DFT results

crystal  symmetry  system  theory  remark  result  expt.
In2Te5  Cmc21, orthorhombic  -  rev-vdW-DF2  -  volume 35 Å^3/atom  In2Te5 (C2/c): volume = 35.19 Å³/atom (diffraction)
Na2Li2SeTe  P4mm, tetragonal  -  DFT (PBEsol)  -  volume 22 Å^3/atom  -
CdSrCrSnO6  F-43m, cubic  -  PBEsol+DMFT  -  largest long-lived d-shell local moment in the paramagnetic state 1.936 μ_B; largest unscreened (instantaneous) d-shell local moment 2.285 μ_B  -
FePt3Ni8  P2/m, monoclinic  -  r2SCAN-L  -  average DOS within approximately ±0.4 eV of the Fermi level 1.126 states/eV per atom; spin polarization near the Fermi level -57.87 %; largest local spin magnetic moment μ_spin 3.001 μ_B  -
NbMo2O8  P-3m1, trigonal  fixed CrMo2O8 cell  rev-vdW-DF2  -  average DOS within approximately ±0.4 eV of the Fermi level 0.270 states/eV per atom  -
TaCo4Cu  F-43m, cubic  -  DFT (PBEsol)  doubtful  magnetic moment per atom 0.4 μ_B/atom  -
wurtzite InN  P63mc  +4.5% shear strain between [11-20] and [1-100]  DFT (r2SCAN)  -  ΔE vs. the undeformed cell 5.547 meV per atom; τ 2.527 GPa  -
Au  Cmcm, orthorhombic  -  BEEF-vdW  -  B0 114 GPa  Au (fcc, Fm-3m): bulk modulus = 173.2 GPa (293 K)
CoPdS3  R3c, rhombohedral  -  PET-OMAD-S (machine-learned potential)  -  Voigt–Reuss–Hill shear modulus 49.52 GPa; E_Hill 132.3 GPa; elastic stiffness constant C11 213.0 GPa; elastic stiffness constant C12 110.7 GPa; elastic stiffness constant C13 106.7 GPa; elastic stiffness constant C33 154.5 GPa  -
In5P2As2Sb  C2, monoclinic  -  DFT (r2SCAN)  -  E_form -0.3 eV/atom  -
Cu2HgPbSe2Te2  C2, monoclinic  uniaxial [001] strain of -2%  hybrid DFT (HSE06)  -  calculated band gap Eg 0.0 eV  -
Li2ThBi2  P-3m1, trigonal  -  SevenNet-0 (machine-learned potential)  -  volume 29 Å^3/atom  -